DFT results

[TPSS] HfMoN (P3m1, No. 156): cell volume per atom = 13.7 Å3/atom
[DFT (PBE)] KTiPCl (R3m, No. 160): mean Fermi velocity ⟨vF⟩ = 0.978 10⁵ m/s, largest local spin magnetic moment μ_spin = 0.745 μ_B
[DFT (PBEsol)] CaCoNiAs2 (I-4m2, No. 119), +1% (110) biaxial strain: a = 3.984 Å, lattice parameter c = 10.12 Å, density = 6.363 g/cm^3, average nearest-neighbor distance = 2.475 Å, distance from nickel to the closest atom in its first coordination shell = 2.322 Å, longest center-to-vertex distance in the Ni coordination polyhedron = 2.322 Å
[r2SCAN meta-GGA] rock-salt lithium bromide (Fm-3m, No. 225), shear strain of +5.4% between the [001] and [110] directions (remark: without LO-TO splitting): highest-frequency Γ mode without LO–TO splitting = 160 1/cm [experimental value: LiBr (Fm-3m): highest zone-centre phonon = 171 cm⁻¹ (film, 295 K, far-infrared transmission minimum)]
[DFT (PBE)] VPtNi (Imm2, No. 44), uniaxial strain ∥ [100]: +1%: cell volume per atom = 13.2 Å3/atom
[DFT (PBE)] NaCl-type scandium arsenide: cell volume per atom = 20.6 Å3/atom [experimental value: volume = 20.39 Å³/atom (diffraction)]
[PET-OMAD-S (machine-learned potential)] CdSb (Pbca), -3% biaxial strain in the (010) plane: cell volume per atom = 27.3 Å3/atom [experimental value: unstrained CdSb (Pbca): volume = 28.46 Å³/atom (diffraction)]
[DFT (PBEsol)] caesium niobate (Amm2, No. 38) (remark: doubtful: it relaxed to a cell whose proportions differ from the given one's by over 8%): formation energy per atom = -2.45 eV atom⁻¹
[PBE+D3(BJ)] rhombohedral Bi2Se3 (R-3m) (remark: without LO-TO splitting): highest-frequency Γ mode without LO–TO splitting = 178 1/cm [experimental value: highest zone-centre phonon = 180 cm⁻¹ (bulk A1g(2) mode, cooled in He-flow cryostat, Raman scattering)]
[DFT (PBE)] InBP2 (R3m, No. 160), under 3 GPa: Fermi-level density of states = 0.133 states/eV per atom
[WC] 2H-indium(III) arsenide: cell volume per atom = 28.1 Å3/atom [experimental value: InAs (F-43m): volume = 27.79 Å³/atom (diffraction)]
[DFT-LDA] Mn3SSe2 (C2/m, No. 12), +4.5% (010) biaxial strain: computed energy gap = 0.00 eV